When NiRu in R-3m is calculated with PET-OMat-S (machine-learned potential), the mean atomic volume is 12.5 Å³ per atom.
We ran PET-OMat-S (machine-learned potential) on N<sub>3</sub>Nb<sub>2</sub>Ta in P-6m2 (biaxially strained by +1.5% in the (0001) plane) and found that its E(ε) − E(0) is 10.82 meV per atom and its avg. in-plane stress (+ = tension) is 10.14 GPa.
When MoSeTe in P-3m1 is calculated with LDA (remark: without LO-TO splitting), the highest Γ-point phonon frequency is 323 cm^-1.
We ran PBEsol on spinel Cr<sub>2</sub>HgS<sub>4</sub> and found that its total magnetic moment per atom is 0.85 μ_B/atom. As measured, Cr2HgS4 (Fd-3m) has a saturation moment per atom of 0.78 μB (spinel, in a saturating field, metamagnetic, spiral order in zero field).
When NiY2O4 in I4/mmm is calculated with r2SCAN, the formation energy is -2.93 eV/atom.
We ran PBEsol on CoCu in Cmme and found that its theoretical VBM–CBM gap is 0.00 eV.
When cubic O<sub>3</sub>PbTi (starting symmetry: Pmmm) is calculated with MACE-MPA-0 (machine-learned potential), the total-energy difference E − E_Pm-3m is 0.00 meV per atom.
When a 2D form of S<sub>2</sub>Ti is calculated with PBE, the formation energy is -1.29 eV/atom.
When L12-ordered Fe<sub>3</sub>Pt (biaxially strained by +1.2% in the (001) plane) is calculated with PBE, the near-Fermi-level density of states (DOS, window half-width ≈ 0.2 eV) is 1.117 states/eV per atom, the average band velocity magnitude at E<sub>F</sub> is 3.156 10⁵ m/s, the near-E<sub>F</sub> spin polarization is -48.58 % and the max. atomic spin moment m<sub>s</sub> is 2.696 μB. In experiments on unstrained Fe3Pt (ordered fcc, Pm-3m), the ordered moment is 2.7 μB (for Fe).
When zinc-blende GeSi is calculated with GFN1-xTB (tight binding), the mean atomic volume is 23.1 Å³ per atom.
We ran r2SCAN on FePb<sub>2</sub>Si<sub>2</sub>Ta in C2/m and found that its total magnetic moment per atom is 0.39 μ_B/atom.
We ran rev-vdW-DF2 on Cl<sub>2</sub>Zn in R-3m (in the MnCl<sub>2</sub> lattice) and found that its mean distance to the closest neighbouring atom is 2.502 Å and its mean bond length between the Zn site and its 6 nearest neighbours is 2.502 Å.
We ran PBE on Pb<sub>2</sub>Se<sub>2</sub>SnTe in P3m1 (under an applied pressure of 1.5 GPa) and found that its theoretical minimum direct band gap is 0.186 eV.
When AlBP2 in P-4m2 is calculated with r2SCAN (remark: doubtful: it includes the strain energy of another functional's geometry), the formation energy is -0.34 eV/atom.
When Co<sub>2</sub>Cu in P-3m1 (biaxially strained by -1% in the (0001) plane) is calculated with PBEsol (remark: doubtful), the E(ε) − E(0) is 3.274 meV per atom.
We ran HSE06@PBE on Hf<sub>2</sub>O<sub>6</sub>SnSr in P4/mmm and found that its theoretical VBM–CBM gap is 4.16 eV.
When CrNaO<sub>4</sub>Sc in P2<sub>1</sub> is calculated with r2SCAN, the total magnetic moment per atom is 0.29 μ_B/atom.
When AlInN<sub>4</sub>Sc<sub>2</sub> in Pmmm (under an applied pressure of 20 GPa) is calculated with r2SCAN, the hole conductivity effective mass (directional harmonic mean) is 0.460 m_0.
We ran EAM (force field) on CuFePt<sub>2</sub> in Pmmm (+1% uniaxial strain parallel to [010]) and found that its mean atomic volume is 12.8 Å³ per atom.
We ran WC on GeHfN<sub>8</sub>Si<sub>3</sub>Sn in Pm and found that its average electron effective mass is 0.37 m_0.
We ran r²SCAN+D3(BJ) on 1T-Se<sub>2</sub>Ti (remark: without LO-TO splitting) and found that its highest Γ-point phonon frequency is 308 cm^-1.
We ran MACE-MPA-0 (machine-learned potential) on EuCdZnP2 in P3m1 (+3% biaxial strain in the (11-20) plane, other dimensions held) and found that its E(ε) − E(0) is 15.76 meV per atom and its avg. in-plane stress (+ = tension) is 3.581 GPa.
We ran PBE+D3 on BaLi<sub>2</sub> in P6/mmm and found that its mean atomic volume is 37.8 Å³ per atom.
When alpha-quartz GeO<sub>2</sub> (under an applied pressure of 3 GPa) is calculated with AM05, the mean atomic volume is 13.0 Å³ per atom. When GeO2 (P3221) at ambient pressure is measured, the volume is 13.53 Å³/atom (diffraction).